Crystal  Symmetry  System  observed  Functional  Calculated band gap [eV]
AgPt6Mg  Fm-3m  -  -  PBEsol  0.00
wurtzite magnesium selenide  -  -  MgSe (zinc blende, F-43m): band gap 4.05 eV (300 K)  MGGAC  4.32
NiCu5Pt2  I4/mmm  +2% biaxial strain in the (100) plane  -  HSE06  0.00
CuHg2AlS4  I-42m  -  -  HISS  2.05
ZnAuPd  Cm  -1.5% biaxial strain in the (001) plane  -  HSE06  0.00
ZrMo3CN3  Amm2  -  -  HSE06  0.00
chalcopyrite CuBS2  -  -  band gap 3.61 eV (powder, UV-Vis diffuse reflectance)  PBEsol  1.62
Na3LiSr2O4  Cm  +2% biaxial strain in the (100) plane, other dimensions held  -  optB88-vdW  2.74